Calculated properties

DFT-LDA predicts that trigonal MnCo2 (space group P-3m1) (at 2.5 GPa) has an atomic volume of 9.7 Å³/atom.
MEAM (force field) gives 4H-SiC (space group P63mc) (at 15 GPa) an atomic volume of 9.8 Å³/atom. As measured, SiC (51-layer polytype, R3m) at ambient pressure has a volume of 10.34 Å³/atom (diffraction).
DFT (r2SCAN) gives WC-type MoN (remark: without LO-TO splitting) a top zone-centre optical mode of 498 cm-1.
GFN1-xTB (tight binding) predicts that trigonal GeC (space group P3m1) has a calculated Eg^dir of 3.014 eV.
DFT (PBEsol) gives WC-type MoP (-2.4% [0001] uniaxial strain, lateral dimensions fixed) a min. optical phonon freq. at Γ (imag. as negative) of 430.3 cm-1.
PBE+D3(BJ) predicts that rhombohedral BiScSTe2 (space group R3m) has an atomic volume of 27.5 Å³/atom.
DFT-LDA predicts that cubic PdSe (space group F-43m) has a density of states N(E) averaged over approximately EF ± 0.2 eV of 0.907 states/eV per atom and an average vF of 6.202 10⁵ m/s.
DFT (PBEsol) predicts that LuAlO3 (space group R3c) has an average electron effective mass of 0.38 m₀.
PET-OMat-S (machine-learned potential) gives monoclinic Pt2CoVSi4 (space group Pm) (remark: without LO-TO splitting) a top zone-centre optical mode of 413 cm-1.
PET-OMAD-S (machine-learned potential) predicts that wurtzite LiBr has an atomic volume of 24.5 Å³/atom. Experimentally, LiBr (Fm-3m) has a volume of 20.81 Å³/atom (diffraction).
DFT (r2SCAN) predicts that anti-Ruddlesden-Popper Ca4Sb2O (space group I4/mmm) has a min. optical phonon freq. at Γ (imag. as negative) of 79.51 cm-1.
BLYP predicts that hexagonal ordered MnSe0.5Te0.5 (space group P-6m2) (biaxial ε∥ = -0.5%, (11-20) plane) has a largest local magnetic moment (spin contribution) of 3.911 Bohr magnetons.